Calculated properties

CoCuAl2 (P4/mmm)
functional: PBEsol
c13: 135.5 GPa
c33: 220.1 GPa
c44: 125.2 GPa
orientationally averaged unscreened plasma frequency: 5.424 eV
ħω_p,ab: 5.798 eV
ω_p ∥ c: 4.587 eV

α-titanium
functional: PBE
c13: 77.90 GPa
c33: 195.4 GPa
c44: 40.58 GPa
Hill-averaged Poisson ratio: 0.356
longitudinal sound speed in the polycrystalline material: 6.010 km s⁻¹
polycrystalline transverse sound velocity: 2.839 km s⁻¹
expt.: C13 = 69 GPa (hcp), C33 = 180.7 GPa (single crystal, 300 K), C44 = 46.5 GPa (α (hcp), single crystal, 298 K), Poisson's ratio = 0.32 (polycrystal, 295 K), longitudinal speed of sound = 6.1 km/s (isotropic), transverse speed of sound = 3125 m/s, or 3.125 km/s (298 K)

ZrTiCo2P2 (P-4m2)
functional: LDA
c13: 130.7 GPa
c33: 346.7 GPa
c44: 99.73 GPa
Hill-averaged Poisson ratio: 0.280
longitudinal sound speed in the polycrystalline material: 7.290 km s⁻¹
polycrystalline transverse sound velocity: 4.027 km s⁻¹

CdHgZn2S4 (No. 156)
functional: PBE
c13: 38.69 GPa
c33: 113.8 GPa
c44: 19.46 GPa
Hill-averaged Poisson ratio: 0.330
longitudinal sound speed in the polycrystalline material: 4.139 km s⁻¹
polycrystalline transverse sound velocity: 2.083 km s⁻¹

ScBN2 (No. 123)
functional: LDA
c13: 145.3 GPa
c33: 387.9 GPa
c44: 118.8 GPa

PbZnTe2 (No. 166)
functional: PBEsol
c13: 41.36 GPa
c33: 82.36 GPa
c44: 23.52 GPa
Hill-averaged Poisson ratio: 0.337
longitudinal sound speed in the polycrystalline material: 3.139 km s⁻¹
polycrystalline transverse sound velocity: 1.557 km s⁻¹

PdZn3 (No. 187)
functional: LDA
c13: 109.8 GPa
c33: 248.7 GPa
c44: 59.09 GPa
Hill-averaged Poisson ratio: 0.338
longitudinal sound speed in the polycrystalline material: 4.870 km s⁻¹
polycrystalline transverse sound velocity: 2.407 km s⁻¹

RbMgBi (No. 129), in the unit cell of KMgBi
functional: r²SCAN
c13: 19.07 GPa
c33: 45.29 GPa
c44: 6.93 GPa
Hill-averaged Poisson ratio: 0.304
longitudinal sound speed in the polycrystalline material: 2.974 km s⁻¹
polycrystalline transverse sound velocity: 1.580 km s⁻¹

Cd2ZnSeTe2 (No. 156)
functional: revPBE+D3(BJ)
c13: 36.64 GPa
c33: 78.09 GPa
c44: 8.76 GPa
Hill-averaged Poisson ratio: 0.388
longitudinal sound speed in the polycrystalline material: 3.357 km s⁻¹
polycrystalline transverse sound velocity: 1.435 km s⁻¹

Nb2SiC (No. 123)
functional: PBE
c13: 73.82 GPa
c33: 435.9 GPa
c44: 74.20 GPa
Hill-averaged Poisson ratio: 0.264
longitudinal sound speed in the polycrystalline material: 7.210 km s⁻¹
polycrystalline transverse sound velocity: 4.086 km s⁻¹

Zn2SeTe (No. 156)
functional: PBE
c13: 27.37 GPa
c33: 99.01 GPa
c44: 19.73 GPa

PbSi4C5 (R3m)
functional: GFN1-xTB (tight binding)
c13: 74.30 GPa
c33: 398.6 GPa
c44: 91.27 GPa

PbTi2SnO6 (P4/mmm)
functional: PBEsol
c13: 126.7 GPa
c33: 319.2 GPa
c44: 95.13 GPa

hcp silver
functional: PBEsol
c13: 80.77 GPa
c33: 195.7 GPa
c44: 31.23 GPa
Hill-averaged Poisson ratio: 0.362
longitudinal sound speed in the polycrystalline material: 3.910 km s⁻¹
polycrystalline transverse sound velocity: 1.818 km s⁻¹
expt.: Ag (Fm-3m): Poisson's ratio = 0.37 (polycrystal, 295 K), longitudinal speed of sound = 3.7 km/s (isotropic material), transverse speed of sound = 1.59 km/s (293 K, isotropic solid)

SnSiC2 (No. 187)
functional: rev-vdW-DF2
c13: 7.67 GPa
c33: 25.90 GPa
c44: 6.08 GPa

SrCu2S2 (No. 139)
functional: r²SCAN
remark: doubtful
c13: 50.07 GPa
c33: 134.9 GPa
Hill-averaged Poisson ratio: 0.336
longitudinal sound speed in the polycrystalline material: 4.702 km s⁻¹
polycrystalline transverse sound velocity: 2.336 km s⁻¹
Debye temperature (elastic): 298.9 K